First-principles data

QSGW with the vertex gives AgNbO3 in R3c a fundamental gap from vertex-corrected quasiparticle self-consistent GW of 3.90 eV and an E_g^dir (QSGW + vertex) of 4.01 eV. As measured, AgNbO3 (Pbcm) has a band gap of 2.8 eV (polycrystal, UV-vis absorption). As measured, AgNbO3 (phase not stated) has a band gap of 2.9 eV.

DD-r2SCANH with spin-orbit coupling predicts that Be2TeSe in P-4m2 has a DD-r²SCANH direct–fundamental gap difference E_g,dir − E_g of 0.00 eV.